r2SCAN+rVV10 predicts that cesium bismuth selenide (CsBi3Se5) [Pnma] has a cell parameter a of 22.584 Å, a b-axis length of 4.148 Å and a unit-cell parameter c of 12.421 Å. As measured, CsBi3Se5 (Pnma) has a = 22.74, b = 4.171, c = 12.472 Å (293 K, diffraction, on the paper's own axes).